α-SrAl2O4 | revPBE+D3 | unit-cell edge length a 5.192 Å | unit-cell parameter b 8.826 Å | unit-cell parameter c 8.429 Å | β angle 93.59 degrees; vs experimental value: a = 8.444, b = 8.822, c = 5.16 Å (298 K, powder diffraction, on the paper's own axes)
ilmenite NaBiO3 (R-3) | PBE | unit-cell edge length a 5.666 Å | unit-cell parameter c 16.316 Å; vs experimental value: a = 5.56, c = 16.02 Å (diffraction)
Sr-åkermanite (Sr2MgSi2O7) (P-421m) | PBE+D3 | unit-cell edge length a 8.025 Å | unit-cell parameter c 5.172 Å; vs experimental value: a = 8.011, c = 5.164 Å (295 K, powder XRD)
LaPt (Cmcm) | BLYP | unit-cell edge length a 4.081 Å | unit-cell parameter b 11.653 Å | unit-cell parameter c 4.587 Å; vs experimental value: a = 3.974, b = 11.037, c = 4.558 Å (on the paper's own axes)